According to GGA-PBEsol, ScPd2Mg2 (P-3m1) has a volume per atom of 19.1 Å³ per atom.

When unstrained Ta2O5 (Pmmm) is measured, the volume is 12.73 Å³/atom (diffraction). According to GGA-PBEsol, Ta2O5 (Pmmn) (-3% biaxial strain in the (001) plane) has a volume per atom of 13.3 Å³ per atom.

At the HSE level, La2AsSb (R-3m) shows a volume per atom of 32.1 Å³ per atom.

At the HSE level, NbZrW (Imma) shows a volume per atom of 19.1 Å³ per atom.

According to LDA, RbCu3TeSe (P3m1) has a volume per atom of 26.5 Å³ per atom.

According to PET-OMat-S (machine-learned potential), SrPtO3 (Imma) has a volume per atom of 12.9 Å³ per atom.

At the r²SCAN level, GeSiC (P3m1) (at 3 GPa) shows a volume per atom of 13.7 Å³ per atom.

At the r2SCAN+SOC level, WPt2 (Immm) (-2.25% uniaxial strain along [100]) shows a volume per atom of 15.0 Å³ per atom.

According to HSE, CaZnSi (Cmcm) has a volume per atom of 21.4 Å³ per atom.

According to r2SCAN+rVV10, ScBiO2I2 (P4mm) has a volume per atom of 22.8 Å³ per atom.

When PtGe (Pnma) is measured, the volume is 16.08 Å³/atom (diffraction). At the GGA-PBEsol level, PtGe (P4/nmm) shows a volume per atom of 15.7 Å³ per atom.

According to r²SCAN, Pt2Te (P63/mmc) (+1.5% uniaxial strain along [1-100]) has a volume per atom of 19.6 Å³ per atom.

According to MACE-MPA-0 (machine-learned potential), LaHgAsO (P4/nmm) has a volume per atom of 20.4 Å³ per atom.

According to r²SCAN, Mg2Pt6C (Fm-3m) has a volume per atom of 14.6 Å³ per atom.

At the r²SCAN level, BaSrAg2Se3 (Cm) shows a volume per atom of 27.3 Å³ per atom.

At the PET-OMat-S (machine-learned potential) level, ordered Ga0.75Al0.25N (Amm2) shows a volume per atom of 11.5 Å³ per atom.

According to GGA-PBEsol, In6PAs4Sb (P3m1) has a volume per atom of 28.7 Å³ per atom.

According to SCAN, RbHgF (P4/nmm) has a volume per atom of 26.1 Å³ per atom.

At the GGA-PBEsol level, Ba2CrSbO6 (Fm-3m) shows a volume per atom of 12.9 Å³ per atom.

According to HSE, Rb2ThPbSeS3 (Pm) has a volume per atom of 31.2 Å³ per atom.

According to GGA-PBEsol, La3YO (Pm-3m) (at 1.5 GPa) has a volume per atom of 25.8 Å³ per atom.

According to GGA-PBEsol, TiTa2W (P4/mmm) has a volume per atom of 16.8 Å³ per atom.

According to LDA, NaAg2TlCl6 (R3) has a volume per atom of 22.8 Å³ per atom.

At the r²SCAN level, InSnO2 (R-3m) shows a volume per atom of 15.8 Å³ per atom.

At the HSE level, Cs2AlH5 (P4/mmm) shows a volume per atom of 19.8 Å³ per atom.

At the r2SCAN+rVV10 level, ordered Sn0.5Ge0.5S0.25Se0.75 (Pm) shows a volume per atom of 24.8 Å³ per atom.

According to GGA-PBEsol, Ba2Lu2O5 (Ima2) has a volume per atom of 17.4 Å³ per atom.

When BiTaO4 (Pnna) is measured, the volume is 13.72 Å³/atom (diffraction). According to GGA-PBEsol, BiTaO4 (P2/c) has a volume per atom of 13.2 Å³ per atom.

At the r²SCAN level, PbSiO4 (I-4) shows a volume per atom of 17.9 Å³ per atom.

At the GGA-PBEsol level, Co4N (Pm-3m) shows a volume per atom of 9.9 Å³ per atom.

At the GGA-PBEsol level, CdBe3SeTe3 (Amm2) shows a volume per atom of 23.6 Å³ per atom.

According to r²SCAN, ordered Mg0.2Hg0.8S0.2Te0.8 (Imm2) (-1% uniaxial strain along [001]) has a volume per atom of 32.7 Å³ per atom.